Task: estimate the mBJ result for buetschliite (K2CaC2O6) (-3% biaxial strain parallel to (0001)).
Answer: mean electron mass 1.29 m_e

Q: What does PW91 give for monoclinic HfO2 [P21/c] (remark: doubtful: it includes the strain energy of another functional's geometry)?
A: The energy relative to the fluorite structure is -80.83 meV/atom.

Task: estimate the MACE-MPA-0 (machine-learned potential) result for TaAl2 [I41/amd] (at 4 GPa).
Answer: volume 15.7 Å³/atom

Task: estimate the PBEsol result for C15 ScAl2 [Fd-3m, cubic] (at 10 GPa).
Answer: lattice constant a 7.307 Å, density 3.368 g/cm³, mean distance to the nearest neighbour 2.732 Å, shortest distance from Sc to its first shell of neighbours 3.029 Å, longest distance from Sc to its first shell of neighbours 3.164 Å and change in volume -8.628 %
When ScAl2 (Fd-3m) at ambient pressure is measured, a = 7.58 Å (powder XRD) and the density is 3.017 g/cm³ (X-ray density).

Task: estimate the mBJ result for Ge1 O4 Si1 [C222_1, orthorhombic] (+1.2% shear deformation between [010] and [100]).
Answer: computed smallest direct gap 6.503 eV

Task: estimate the PBE result for bcc Nb.
Answer: bulk modulus 171 GPa
As measured, Nb (Im-3m) has a bulk modulus of 170.3 GPa (bcc, polycrystal, 298 K).

Task: estimate the r²SCAN result for Ba2 O6 Sn1 Zr1 [Fm-3m, cubic] (+1.2% shear deformation between [001] and [110]) (remark: without LO-TO splitting).
Answer: top optical phonon 776 cm-1

Q: What does PBEsol give for ZrC [P63mc]?
A: The lattice constant a is 3.650 Å, the lattice constant c is 44.17 Å, the density is 5.381 g/cm³, the mean distance to the nearest neighbour is 2.172 Å, the shortest distance from C to its first shell of neighbours is 2.142 Å and the longest distance from C to its first shell of neighbours is 2.210 Å.
In experiments on ZrC (Fm-3m), the density is 6730 kg/m³.

Q: What does PET-OMAD-S (machine-learned potential) give for Al1 N4 Sc2 Y1 [P1, triclinic] (P1-ordered, unlike-pair fraction 50%)?
A: The volume is 11.3 Å³/atom.

Q: What does PBE give for Al3 As1 P2 [P3m1, trigonal] (+1% axial strain in the [0001] direction)?
A: The mean transverse strain is -0.190 %.

Q: What does HSE06@PBE give for hexagonal La2O2S [P-3m1, trigonal]?
A: The computed band gap is 4.43 eV.

Task: estimate the PBE result for Ba2 O9 Sr1 Ti3 [Pmm2, orthorhombic] (+0.5% axial strain in the [100] direction).
Answer: computed smallest direct gap 2.387 eV

Q: What does PBEsol give for Mg6 O7 Zn1 [C2/m, monoclinic] (-1% biaxial strain parallel to (100)) (remark: doubtful)?
A: The hole mass (harmonic mean over directions) is 1.307 m_e.

Task: estimate the PBE result for orthorhombic tridymite (SiO2) [C222_1, orthorhombic] (+1.6% axial strain in the [100] direction).
Answer: mean transverse strain 0.257 %

Task: estimate the PBE result for Bi1 Cs4 F12 Ta1 [P-3m1, trigonal] (-3% axial strain in the [1-100] direction) (remark: doubtful).
Answer: lattice constant c 11.02 Å

Q: What does PBEsol give for Ba2ZrTiO6 [P4/mmm] (-1% uniaxial strain along [001]) (remark: doubtful)?
A: The hole mass (harmonic mean over directions) is 1.171 m_e.